With SevenNet-0 (machine-learned potential), we obtain for HfPd5 intermetallic (space group F-43m) a formation energy of -0.46 eV per atom. Calculations on Li5PS4Cl2 (space group Amm2) with PBE yield an electron effective mass of 1.26 electron masses. When GaN (P63mc) is measured, the band gap is 3.4 eV (wurtzite, optical). Calculations on gallium mononitride with GW (G₀W₀@PBE) yield a calculated band gap of 3.13 eV. With r2SCAN, we obtain for V2Nb3Ta2C7 (vanadium niobium tantalum carbide) (space group R3m) (-3% uniaxial strain along [0001]) a calculated band gap of 0.00 eV. With HSE06@PBE, we obtain for Hf3SiO8 (space group Immm) a calculated band gap of 4.61 eV. Calculations on Sr2AuCrO4 (strontium gold chromium oxide) (space group P4/mmm) with r2SCAN (remark: not the ground state) yield a largest spin moment on one atom of 3.533 μB. With PBEsol+D3(BJ), we obtain for Zn5S3Te2 (space group I-4m2) a calculated band gap of 1.26 eV. Calculations on Co2OSeI2 (space group P4mm) with r2SCAN yield a magnetic moment of 0.48 μB per atom. Calculations on lead zirconate titanate 50/50 (space group Amm2) with r2SCAN yield a hole mass (harmonic mean over directions) of 0.575 m_e. With r2SCAN, we obtain for AgIn5Se8 (space group F-43m) a density of 5.867 g/cm³, a mean distance to the nearest neighbour of 2.651 Å, a lattice constant a of 11.41 Å and a mean distance from the Ag site to its 4 nearest neighbours of 2.605 Å. Calculations on Li2VSe2 (lithium vanadium selenide) (space group Fmm2) (+2% biaxial strain in the (001) plane) with PBEsol yield a lattice constant a of 8.309 Å, a lattice constant b of 8.590 Å, a lattice constant c of 11.57 Å, a density of 3.583 g/cm³, a mean distance to the nearest neighbour of 2.524 Å and a shortest distance from V to its first shell of neighbours of 2.490 Å. With HSE06@PBE, we obtain for Li4SrSe2Br2 (space group P4/mmm) (+1.5% uniaxial strain along [110]) a calculated band gap of 3.65 eV.